According to HSE06, RbKAu$_{2}$ [No. 38] (remark: doubtful) has a theoretical bandgap energy of 0.31 eV. At the r2SCAN level, a phosphorus-on-tellurium substitution in Hf$_{5}$Te$_{4}$ [No. 87] (1-in-12 replacement) shows a lattice constant a of 10.71 Å, a lattice constant c of 3.756 Å, a mean distance between the dopant and its 6 nearest neighbours of 2.684 Å and a volume change per atom of -1.135 %. At the r2SCAN level, Ir$_{4}$AgRh$_{2}$ [No. 38] shows a density of states within about 0.4 eV of the Fermi energy of 1.114 states/eV per atom and a ΔH$_{mix}$ relative to Ir$_{4}$Rh$_{3}$ (I4/mmm) and Ir$_{4}$Ag$_{3}$ (I4/mmm) of 117.6 meV per atom. According to r2SCAN, the (110) NaBa$_{2}$RuO$_{6}$ surface [No. 225] (5.8 Å thin film) has a mean nearest-neighbour distance of 2.069 Å, an extent of the slab's atomic coordinates along the surface normal of 5.029 Å and a shortest nearest-neighbor distance of 1.765 Å. At the WC level, the (10-10) surface of SrSiV2O8 [P-3] (9.2 Å film) (remark: doubtful: it includes the strain energy of another functional's geometry) shows a γ$_{surf}$ of 0.73 J/m2. At the r2SCAN level, YSc4N5 [C2/m] (remark: doubtful) shows an electron band mass of 0.23 m0. According to PBEsol, FePt$_{2}$Cu [No. 47] has a density of states within about 0.4 eV of the Fermi energy of 0.771 states/eV per atom and a maximum site-projected spin moment of 3.168 μB. According to HSE06+D3, a free-standing 2D crystal of ZrSHCl [No. 160] (1 layer thick) has a thickness d from the bottommost to the topmost atom of 3.375 Å and a lattice constant a of 3.488 Å. According to HSE06, Nb$_{4}$B$_{7}$C [No. 187] has a density of states within about 0.4 eV of the Fermi energy of 0.151 states/eV per atom, an arithmetic mean of the Voigt and Reuss shear moduli of 215.4 GPa, an E$_{VRH}$ of 520.1 GPa, a highest zone-center phonon frequency of the computed cell of 921.0 1/cm, a Poisson's ratio (Hill) of 0.207 and an isotropic aggregate V$_{P}$ of 9.360 km s⁻¹. According to r2SCAN, a neutral lithium monovacancy in lithium tetraiodogallate (LiGaI$_{4}$) [No. 82] (48-site supercell) has a mean outward displacement of first-shell atoms from the defect site of -0.104 Å and a maximum change in position of a host atom of 0.133 Å. According to r2SCAN+rVV10, a neutral O monovacancy (site 2 of 3) in CuB2SnO6 [P-1] (30-atom cell, from the pure elements) (remark: doubtful: it includes the strain energy of another functional's geometry) has an E$_{form}$ of 5.88 eV. According to PBEsol, the (110) surface of CoPt2Cu [P4/mmm] (5.7 Å film) has a magnetic moment per atom of 0.68 μ_B/atom. According to optPBE-vdW, spinel Mg$_{2}$VO$_{4}$ has a density of states within about 0.4 eV of the Fermi energy of 0.370 states/eV per atom, a spin polarisation near the Fermi level of 99.91 % and a maximum site-projected spin moment of 0.954 μB. At the r2SCAN+SOC level, the (110) AuAgCu$_{2}$ surface [No. 47] (4.4 Å thin film) shows a workfunction of 4.89 eV. At the HISS level, Hf4GaGeC2 [P-6m2] shows a density of states within about 0.2 eV of the Fermi energy of 0.271 states/eV per atom. According to SCC-DFTB (tight binding), open-framework elemental silicon (Si24) has a theoretical max. energy gap near E$_{F}$ of 1.541 eV and a theoretical occupied-unoccupied gap of 1.541 eV. When it is measured, the band gap is 1.29 eV (powder, optical absorption edge).